Calculated properties

* Sr2OIBr (Ima2), (100) in-plane biaxial strain of +0.75%: MACE-MPA-0 (machine-learned potential) volume per atom 31.4 A^3/atom
* AuNi7 (Fm-3m): AM05 volume per atom 11.2 A^3/atom
* tetragonal CsSr$_2$F$_5$ (I4/mmm, tetragonal): PET-MAD-S 1.6 (machine-learned potential) lowest optical phonon frequency at Γ (imaginary shown as negative) -60.82 cm^-1
* monoclinic K$_2$ThSnSeS$_3$ (Pm, monoclinic): r2SCAN (remark: doubtful) hole effective mass (harmonic mean over directions) 0.610 m0
* rhombohedral BaPt$_3$ (R$\bar{3}$m, rhombohedral): PBEsol (remark: without LO-TO splitting) highest optical phonon frequency at Γ 170 cm^-1
* monoclinic Sr$_2$YAgTe$_4$ (P2/m, monoclinic): PBEsol θ$_D$^el 195.8 K
* tetragonal PtV$_2$Si$_2$ (P4/mbm, tetragonal), in the PtNi$_2$Si$_2$ lattice: r²SCAN+rVV10 electronic density of states near the Fermi level (within about 0.2 eV) 0.652 states/eV per atom
* monoclinic CaLaZnTaO$_6$ (Cm, monoclinic): r2SCAN bulk modulus B 158 GPa
* monoclinic LiInZrSe$_3$ (P2$_1$/m, monoclinic): r²SCAN+rVV10 ΔH$_f$ -1.19 eV per atom
* LuOH (R-3m): HSE06 (remark: without LO-TO splitting) highest optical phonon frequency at Γ 1185 cm^-1
* monoclinic Na$_2$AgAuF$_4$ (Pm, monoclinic): optB86b-vdW (remark: doubtful: it includes the strain energy of another functional's geometry) ΔE$_{mix}$ vs. P21/m NaAgF$_2$ and P21/m NaAuF$_2$ 19.88 meV atom⁻¹
* rhombohedral In$_2$LuAlS$_6$ (R3, rhombohedral): r2SCAN ρ 4.866 g cm⁻³, mean nearest-neighbour distance 2.481 Å, length of lattice vector a 6.483 Å, unit-cell parameter c 17.55 Å, avg. NN distance at the In site (6 neighbors) 2.650 Å
* cubic FeRhCoSi (F$\bar{4}$3m, cubic): PBEsol lowest optical phonon frequency at Γ (imaginary shown as negative) 150.0 cm^-1
* Sn2TaNbO7 (Cm), +1% uniaxial strain along [001]: r2SCAN length of lattice vector a 8.082 Å, cell parameter along the b axis 6.997 Å, unit-cell parameter c 5.534 Å, ρ 6.629 g cm⁻³, mean nearest-neighbour distance 1.936 Å, shortest bond length from Sn to its first coordination sphere 2.171 Å
* A-type Y$_2$O$_3$ (P$\bar{3}$m1, trigonal), uniaxial ε_[1$\bar{1}$00] = +2.25%, ε$_⊥$ = 0: M06-SX computed lowest direct band-gap energy E$_{dir}$ 6.172 eV [observed: unstrained Y2O3 (Ia-3): band gap = 5.6 eV (approximate)]
* TaRuAl (Cmcm): r²SCAN+SOC electronic density of states near the Fermi level (within about 0.2 eV) 0.358 states/eV per atom
* monoclinic Gd$_3$RbTl$_2$S$_6$ (C2/m, monoclinic): PBEsol+U+SOC (remark: doubtful: it includes the strain energy of another functional's geometry) ΔE$_{mix}$ vs. R$\bar{3}$m GdTlS$_2$ and R$\bar{3}$m GdRbS$_2$ -2.670 meV atom⁻¹
* monoclinic Sc$_4$AsSbPBi (P2/m, monoclinic): r²SCAN+rVV10 computed E$_g$ 0.00 eV
* tetragonal MgZn$_2$O$_3$ (I4/mmm, tetragonal), +0.75% equibiaxial strain in (001): DD-RSH-CAM computed E$_g$ 4.68 eV [observed: MgZn2O3 (alloy, P63mc): band gap = 3.99 eV (film, optical transmission)]
* SrRhGa6 (P4/mmm): r2SCAN electronic density of states near the Fermi level (within about 0.2 eV) 0.306 states/eV per atom
* CsCl-type MgTl: LDA volume per atom 22.5 A^3/atom [observed: volume = 23.88 Å³/atom (diffraction)]
* tetragonal YTa$_2$Ge$_2$ (I4/mmm, tetragonal): LDA electronic density of states near the Fermi level (within about 0.2 eV) 0.293 states/eV per atom
* monoclinic CsCdClBr$_2$ (P2$_1$/m, monoclinic): WC ΔH$_f$ -1.52 eV per atom
* trigonal Mg$_3$In$_2$ (P$\bar{3}$m1, trigonal): PBEsol direction-averaged Drude plasma frequency 5.779 eV, Drude ħω_p (ab-plane component) 5.562 eV, intraband plasma energy for polarisation parallel to the c axis 6.191 eV, directionally averaged resistivity–mean free path product 13.21 10⁻¹⁶ Ω m², basal-plane ρλ 13.56 10⁻¹⁶ Ω m², ρ × λ parallel to the c axis 12.55 10⁻¹⁶ Ω m²